{"compound": "Ge1 Si9", "space_group": "R3m, No. 160", "method": "GFN1-xTB (tight binding)", "min. optical phonon freq. at Γ (imag. as negative) [cm⁻¹]": 60.68}
{"compound": "H1 Na1 O4 Si1 Zn1", "space_group": "P2_12_12_1, No. 19", "system": "(100) plane strained biaxially by +0.75%", "method": "PBEsol", "remark": "doubtful", "mh* (harmonic average over directions) [mₑ]": 2.092}
{"compound": "WS2 (tungsten disulfide)", "system": "2D sheet", "method": "GFN1-xTB (tight binding)", "remark": "without LO-TO splitting", "top zone-centre optical mode [cm⁻¹]": 450}
{"compound": "O8 Si3 Zr1", "space_group": "Cmmm, No. 65", "method": "LDA", "cell volume per atom [A^3/atom]": 9}
{"compound": "C1 Ge4 Hf1 Si4", "space_group": "R3m, No. 160", "system": "external pressure of 5 GPa", "method": "PBEsol", "cell volume per atom [A^3/atom]": 18}
{"compound": "Ca1 Mo1 O6 Ti1", "space_group": "P312, No. 149", "system": "uniaxial [0001] strain of -2%", "method": "PET-MAD-S 1.6 (machine-learned potential)", "cell volume per atom [A^3/atom]": 12}
{"compound": "Ta2NbCN2", "space_group": "Pm", "method": "r2SCAN+rVV10", "density of electronic states g(E) within roughly 0.2 eV on either side of the Fermi level [states/eV per atom]": 0.208}
{"compound": "Ba3 O7 Ti2", "space_group": "Fmm2, No. 42", "system": "(001) plane strained biaxially by +2%", "method": "PBEsol", "unit cell dimension a [Å]": 5.759, "cell length b [Å]": 21.51, "c [Å]": 5.600, "ρ_calc [g/cm^3]": 5.935, "mean NN distance [Å]": 2.133, "minimum first-shell distance around Ti [Å]": 1.908}
{"compound": "spinel cadmium thioaluminate", "method": "HSE06", "theoretical lowest direct band-gap energy E_dir [eV]": 3.545, "measured": "CdAl2S4 (I-4): optical gap = 3.94 eV (assuming a direct transition, at 85 K, from optical transmittance and reflectance, on a single crystal)"}
{"compound": "Hg4Te2SeS", "space_group": "Cm", "method": "r²SCAN", "electron band mass [mₑ]": 0.48}
{"compound": "cubic BaZrO3", "space_group": "Pm-3m", "method": "LDA", "unit cell dimension a [Å]": 4.161, "ρ_calc [g/cm^3]": 6.375, "mean NN distance [Å]": 2.253, "minimum first-shell distance around Zr [Å]": 2.080, "distance from Zr to its farthest first-shell neighbor [Å]": 2.080, "measured": "a = 4.19 Å, density = 6.23 g/cm³ (cubic perovskite, theoretical density)"}
{"compound": "cinnabar-type mercury telluride", "method": "PBEsol", "unit cell dimension a [Å]": 4.506, "c [Å]": 10.16, "ρ_calc [g/cm^3]": 9.149, "mean NN distance [Å]": 2.744, "measured": "HgTe (F-43m): density = 8.079 g/cm³ (single crystal, 290 K)"}
{"compound": "Al1 As2 Ga1", "space_group": "P3m1, No. 156", "method": "PBE+D3", "min. optical phonon freq. at Γ (imag. as negative) [cm⁻¹]": 60.65}
{"compound": "Ni2SeO", "space_group": "P4/mmm", "method": "PBE", "density of electronic states g(E) within roughly 0.2 eV on either side of the Fermi level [states/eV per atom]": 0.813, "average vF [10⁵ m/s]": 4.408, "spin polarization ratio near the Fermi energy [%]": -20.37, "largest atomic spin magnetic moment [μ_B]": 0.904}
{"compound": "zinc-blende AlP", "space_group": "F-43m", "system": "+1% biaxial strain in the (110) plane, other dimensions held", "method": "GW (G₀W₀@PBE)", "theoretical lowest direct band-gap energy E_dir [eV]": 3.885, "measured": "unstrained AlP (F-43m): smallest direct gap = 3.6 eV (298 K, at zone centre)"}
{"compound": "rock salt lithium hydride", "system": "+2% (001) biaxial strain, out-of-plane dimension fixed", "method": "GW (G₀W₀@PBE)", "theoretical energy gap [eV]": 4.7}
{"compound": "Co1 Ni1 Si2", "space_group": "P2_1, No. 4", "system": "uniaxial [100] strain of -1.2%", "method": "PBE", "density of electronic states g(E) within roughly 0.2 eV on either side of the Fermi level [states/eV per atom]": 0.401}
{"compound": "Al1 Cu1 Ni6", "space_group": "P4/mmm, No. 123", "system": "under +5.4% shear between [001] and [110]", "method": "PBEsol", "net magnetization [μB/atom]": 0.3}
{"compound": "F4 Pb1 Sr1", "space_group": "P4/mmm, No. 123", "system": "lattice fixed to that of SrCaF4", "method": "PBEsol", "min. optical phonon freq. at Γ (imag. as negative) [cm⁻¹]": 95.67}
{"compound": "Br1 Cl5 Cs2 Pb2", "space_group": "Cmmm, No. 65", "method": "PBE0@PBE", "theoretical energy gap [eV]": 3.3}
{"compound": "PbHfO3 (lead hafnate)", "space_group": "Amm2, No. 38", "method": "PBEsol", "cell volume per atom [A^3/atom]": 14, "measured": "PbHfO3 (Pbam): volume = 13.97 Å³/atom (diffraction)"}
{"compound": "Li2SbNbO6", "space_group": "R-3", "method": "PBE", "electron band mass [mₑ]": 0.66}
{"compound": "As3 Ga5 P2", "space_group": "R3m, No. 160", "method": "PBEsol", "mh* (harmonic average over directions) [mₑ]": 0.126}
{"compound": "Mo1 Re1 S4", "space_group": "P-6m2, No. 187", "system": "lattice fixed to that of MoReSe4", "method": "rev-vdW-DF2", "density of electronic states g(E) within roughly 0.2 eV on either side of the Fermi level [states/eV per atom]": 0.473}
{"compound": "Ge4 Si1", "space_group": "Imma, No. 74", "system": "-2.25% (010) biaxial strain, out-of-plane dimension fixed", "method": "PBE", "remark": "doubtful: the gap is so narrow that the bands may be crossed or inverted", "theoretical energy gap [eV]": 0.1, "measured": "unstrained Ge0.8Si0.2 (diamond, random alloy, Fd-3m): band gap = 0.85 eV (300 K)"}
{"compound": "InP (indium phosphide)", "space_group": "R-3m, No. 166", "method": "HSE06@PBE", "theoretical energy gap [eV]": 1.2, "measured": "InP (F-43m): band gap = 1.35 eV (300 K)"}
{"compound": "Ga1 In5 Se4 Te2", "system": "2D sheet", "method": "HSE06+D3(BJ)", "theoretical energy gap [eV]": 2.0}
{"compound": "PbZrO3 (lead zirconate)", "space_group": "Amm2, No. 38", "system": "(010) plane strained biaxially by +0.8%", "method": "PET-OMat-S (machine-learned potential)", "E_strained − E_unstrained [meV/atom]": 1.247, "direction-averaged in-plane stress σip (positive for tension) [GPa]": 1.550}
{"compound": "Ge2 Si3 Sn1", "space_group": "Imm2, No. 44", "system": "uniaxial strain ∥ [100]: -2.4%, transverse dimensions constant", "method": "PBE0", "remark": "doubtful: the step to a band edge, which was taken from another method's bands, may not hold here", "theoretical energy gap [eV]": 1.4}
{"compound": "SnSi3Ge4", "space_group": "R3m", "system": "-0.75% biaxial strain in the (0001) plane", "method": "PBE", "cell volume per atom [A^3/atom]": 24}
{"compound": "Cu1 O2 Zn1", "space_group": "P3m1, No. 156", "method": "PBE", "net magnetization [μB/atom]": 0.2}
{"compound": "NiSi (nickel monosilicide)", "space_group": "Pmmn, No. 59", "system": "uniaxial strain ∥ [010]: +2.4%, transverse dimensions constant", "method": "PBE", "density of electronic states g(E) within roughly 0.2 eV on either side of the Fermi level [states/eV per atom]": 0.295, "average vF [10⁵ m/s]": 5.530, "E_strained − E_unstrained [meV/atom]": 4.255, "tension-positive uniaxial stress [GPa]": 4.752}